ilmenite TiFeO3, +1.2% isotropic strain within the (0001) plane by LDA → V/N 9.9 Å^3/atom [observed: unstrained TiFeO3 (R-3): volume = 10.53 Å³/atom (diffraction)]
tetragonal lanthanum copper oxysulfide (LaCuOS) (P4/nmm), -1.5% axial strain in the [110] direction by PET-MAD-S 1.6 (machine-learned potential) → V/N 16.7 Å^3/atom [observed: unstrained LaCuOS (P4/nmm): volume = 17.00 Å³/atom (diffraction)]
monoclinic Ag3Au3Bi2 (Pm), 1.5 GPa by revTPSS → V/N 19.6 Å^3/atom
tetragonal ordered BaHf0.5Ti0.5O3 (P4/mmm), 8 GPa by GGA-PBEsol → V/N 12.9 Å^3/atom
MgZn2O3 (I-4m2), -0.5% biaxial strain in the (100) plane by PET-MAD-S 1.6 (machine-learned potential) → V/N 11.7 Å^3/atom
rhombohedral RuNiSi4 (R-3m), 8 GPa by SCAN → V/N 13.2 Å^3/atom
trigonal silicon carbide (SiC) (P3m1) by GGA-PBE → V/N 10.8 Å^3/atom [observed: SiC (R3m): volume = 10.35 Å³/atom (diffraction)]
cubic perovskite BaMoO3 (Pm-3m) by AM05 → V/N 12.9 Å^3/atom
KCNTe (Pbcm) by PET-OMAD-S (machine-learned potential) → V/N 25.2 Å^3/atom
tetragonal CuSnO2 (P4mm) by PBE+D3(BJ) → V/N 15.3 Å^3/atom
TaRuNiAl (P4mm) by GGA-PBEsol → V/N 13.8 Å^3/atom
trigonal ordered Ga0.5Al0.5P (P3m1), +1.2% isotropic strain within the (11-20) plane by SevenNet-l3i5 (machine-learned potential) → V/N 21.2 Å^3/atom
cubic Mg2ZnPd (Fm-3m) by PET-OMat-S (machine-learned potential) → V/N 16.8 Å^3/atom
trigonal mercuric telluride (HgTe) (P3_221) by r²SCAN → V/N 32.7 Å^3/atom [observed: HgTe (F-43m): volume = 33.50 Å³/atom (diffraction)]
4H-copper by GGA-PBE → V/N 11.9 Å^3/atom [observed: Cu (Fm-3m): volume = 11.79 Å³/atom (293 K, diffraction)]
hexagonal perovskite rubidium nickel chloride, -0.75% isotropic strain within the (0001) plane by SevenNet-l3i5 (machine-learned potential) → V/N 25.5 Å^3/atom [observed: unstrained RbNiCl3 (P63/mmc): volume = 24.74 Å³/atom (diffraction)]
orthorhombic dicobalt germanide (Co2Ge) (Pnma) by GGA-PBEsol → V/N 11.1 Å^3/atom
monoclinic In6Se5S (Cm) by PBE+D3(BJ) → V/N 28.5 Å^3/atom
monoclinic ordered HfSi0.75Ge0.25 (P2/m) by GGA-PBEsol → V/N 17.3 Å^3/atom
monoclinic ordered Ta0.5Nb0.5N (C2/m) by MACE-MPA-0 (machine-learned potential) → V/N 10.8 Å^3/atom
monoclinic Hf3CN2 (C2/m), C2/m site ordering, fraction of unlike pairs = 50% by r²SCAN → V/N 11.8 Å^3/atom
γ-cuprous bromide (F-43m), +2% axial strain in the [111] direction by GFN1-xTB (tight binding) → V/N 24.6 Å^3/atom [observed: unstrained CuBr (F-43m): volume = 23.09 Å³/atom (diffraction)]
monoclinic Ga5AlAs6 (Cm), +0.5% isotropic strain within the (001) plane by CHGNet 0.3.0 (machine-learned potential) → V/N 23.8 Å^3/atom
α-quartz silicon dioxide, -0.5% isotropic strain within the (0001) plane by non-SCC DFTB (tight binding) → V/N 12.2 Å^3/atom [observed: unstrained SiO2 (P3221): volume = 12.54 Å³/atom (diffraction)]
orthorhombic hafnia (HfO2) (Pbcn) by SevenNet-l3i5 (machine-learned potential) → V/N 12.4 Å^3/atom [observed: HfO2 (P21/c): volume = 11.53 Å³/atom (diffraction)]
trigonal Y2PTe2S (P-3m1) by MACE-MPA-0 (machine-learned potential) → V/N 24.7 Å^3/atom
trigonal ScCuTe2 (P3m1), +1% axial strain in the [11-20] direction by PET-OMat-S+D3(BJ) (machine-learned potential) → V/N 25.1 Å^3/atom
cubic SrMg (Pm-3m), 2 GPa by PET-MAD-S 1.6 (machine-learned potential) → V/N 34.0 Å^3/atom
tetragonal Ba2TaZrO6 (P4/mmm), 7.5 GPa by GGA-PBEsol → V/N 13.5 Å^3/atom
CsCl-type iron monoaluminide, 5 GPa by MEAM (force field) → V/N 12.0 Å^3/atom [observed: FeAl (Pm-3m) at ambient pressure: volume = 12.32 Å³/atom (diffraction)]
InBSb2 (P-4m2), +3% biaxial strain in the (100) plane by PBE+D4 → V/N 26.5 Å^3/atom
fcc elemental silver, 6 GPa by PET-OMat-S (machine-learned potential) → V/N 16.8 Å^3/atom [observed: Ag (Fm-3m) at ambient pressure: volume = 16.87 Å³/atom (diffraction)]